HfSi₂N₄ (space group Cc, #9) (-1.2% uniaxial strain along [100]) was studied in PBE0@PBE, where its calculated energy gap equals 3.82 eV.

NaMo₃O₉ (space group P6/mmm, #191) was studied in DFT-PBE, where its calculated energy gap equals 0.00 eV.

Within DFT-PBEsol, HfZrO4 (space group I41/a) is found to have a calculated energy gap of 4.30 eV.

YNbO4 (space group P-4m2) (at 4 GPa) was studied in GW (G0W0 from PBE), where its calculated energy gap equals 2.76 eV. Measurements on YNbO4 (C2/c) at ambient pressure find a band gap of 4.1 eV (powder, absorption edge and luminescence excitation).

Within DFT-PBEsol, ScInO₃ (space group R32, #155) (+0.8% uniaxial strain along [11-20]) is found to have a calculated energy gap of 2.80 eV.

AlZrCN (space group P4/mmm, #123) was studied in DFT (LDA), where its calculated energy gap equals 0.00 eV.

Within GW (G0W0 from PBE), alpha-CsPbI₃ is found to have a calculated energy gap of 2.25 eV.

Within GFN1-xTB (tight binding), ZrTi3O8 (space group C2/m) (at 3 GPa) is found to have a calculated energy gap of 1.52 eV.

Within HSE03, a free-standing 2D crystal of Ga₂Te₂ClI (+1.5% biaxial strain in its plane) is found to have a calculated energy gap of 2.36 eV.

Within HSE06@PBE, SnSi7C8 (space group P3m1) is found to have a calculated energy gap of 1.47 eV.

Within DFT (LDA), W₂Mo₂Se₅Te₃ (space group P3m1, #156) (+3.6% shear strain between [11-20] and [1-100]) is found to have a calculated energy gap of 0.23 eV.

Li₆MgCl₈ (space group Fm3̄m, #225) was studied in DFT (LDA), where its calculated energy gap equals 6.05 eV.

AlSb was studied in DFT (LDA), where its calculated energy gap equals 1.12 eV. As measured, AlSb (F-43m) has a band gap of 1.6 eV (zincblende, 0 K).

GeSb₂Te₄ (space group I4̄m2, #119) was studied in rSCAN, where its calculated energy gap equals 0.00 eV.

SrZrSi₂ (space group Amm2, #38) was studied in DFT (r2SCAN), where its calculated energy gap equals 0.00 eV.

Within revTPSS, TiSnSi₂O₈ (space group Immm, #71) (on the lattice of SnGeSi2O8) is found to have a calculated energy gap of 2.06 eV.